First-principles data

GGA-PBEsol run on (110)-oriented Ni2AgSn surface (space group Fm-3m), 8.6 Å film finished: mean nearest-neighbour distance = 2.593 Å, slab thickness between the outermost nuclei = 6.996 Å, closest atom–atom distance = 2.560 Å
HSE06@PBE run on cadmium telluride finished: computed maximum gap around the Fermi energy = 1.552 eV, computed gap between the highest occupied and lowest unoccupied levels = 1.552 eV [experiment: band gap = 1.44 eV (β, 300 K)]
r2SCAN+D3(BJ) run on gallium metaphosphate (space group Cc) finished: m_h* (harmonic average over directions) = 3.720 m_e
GGA-PBEsol run on (101)-oriented Cr2In surface (space group I4/mmm), 8.6 Å film finished: vacuum work function = 3.77 eV
DFT-LDA run on AlIn5Te3Se3, free-standing 2D crystal (remark: doubtful) finished: ionization potential (IP) = 5.72 eV
HSEsol run on (010)-oriented ordered In0.5Sc0.25Al0.25N surface (space group Cm), 3.4 Å film finished: ionization potential (IP) = 5.63 eV
GGA-PBE run on SnGeO4 (space group P-421m), (100) surface, 9.3 Å film finished: ionization potential (IP) = 7.90 eV
GGA-PBE run on GaAl2N3 (space group Cm), neutral N vacancy (site 5 of 6), 36-atom cell (remark: doubtful: the moment doesn't fit the electron count, so bands are partly filled on this k-mesh) finished: total spin moment m_s of the cell = 0.697 μ_B, highest spin moment of any atom = 0.073 μ_B
AM05 run on ordered Si0.5Ge0.25Sn0.25 (space group P-4m2), neutral tin-site vacancy (V_Sn), 32-atom cell, from the pure elements (remark: doubtful: it includes the strain energy of another functional's geometry) finished: energy of formation = 3.17 eV
HSE06@PBE run on (11-20)-oriented ordered Cd0.5Zn0.5S0.5Se0.5 surface (space group P3m1), 4.0 Å film finished: E_vac − E_CBM = 3.26 eV
GGA-PBEsol run on Ti3GeN4O2 (space group P1) (remark: doubtful) finished: m_h* (harmonic average over directions) = 1.830 m_e
GGA-PBE run on vysotskite (palladium sulfide), substitutional selenium impurity at the sulfur site (Se_S), 1 in 16 finished: substitution energy E_sub = 0.16 eV
GGA-PBE run on (010)-oriented Ti3MoN2 surface (space group Imm2), 8.4 Å film finished: specific surface energy = 1.87 J m-2
DFT-LDA run on Na2ClBr (space group R-3m), (11-20) surface, 15.9 Å film finished: ionization potential (IP) = 6.22 eV
r²SCAN run on (11-20)-oriented ordered CdSe0.5Te0.5 surface (space group P3m1), 9.1 Å film finished: ionization potential (IP) = 5.87 eV
vdW-DF-cx run on (11-20)-oriented aluminum nitride surface, 9.4 Å film finished: E_vac − E_CBM = 2.88 eV [experiment: AlN (wurtzite, P63mc): electron affinity = 1.9 eV (298 K)]
GLLB-SC run on (10-10)-oriented wurtzite aluminum arsenide surface, 7.0 Å film finished: computed lowest direct band-gap energy E_dir = 3.039 eV [experiment: bulk AlAs (zincblende, F-43m): smallest direct gap = 2.95 eV (300 K)]
DFT-LDA run on ordered MgAl0.5In1.5S4 (space group R-3m) (remark: doubtful: it includes the strain energy of another functional's geometry) finished: enthalpy of formation = -1.02 eV per atom
GGA-PBE run on Cu2TlSe2 (space group I4/mmm), (101) surface, 3.7 Å film (remark: doubtful) finished: density of states N(E) averaged over approximately E_F ± 0.2 eV = 0.264 states/eV per atom
PBE+D3 run on (111)-oriented silver surface, 14.0 Å film finished: density of states N(E) averaged over approximately E_F ± 0.2 eV = 0.274 states/eV per atom
HSE06@PBE run on lead bromide (space group P63mc), free-standing 2D crystal, 2 layers finished: E_vac − E_CBM = 4.01 eV
r²SCAN run on γ-InSe (space group R3m), sheet, 2 layers finished: E_vac − E_CBM = 4.42 eV [experiment: InSe (layered, R3m): electron affinity = 4.45 eV (few layers)]
r²SCAN run on CoFe, (110)-oriented slab, about 10 Å thick, with Ti for the outermost Fe (remark: doubtful) finished: total magnetic moment per atom = 1.46 μB/atom
GGA-PBEsol run on SnSi5C6 (space group P31m), neutral carbon-site vacancy (V_C) (site 3 of 3), 36-atom cell (remark: doubtful) finished: total spin moment m_s of the cell = 0.213 μ_B, highest spin moment of any atom = 0.008 μ_B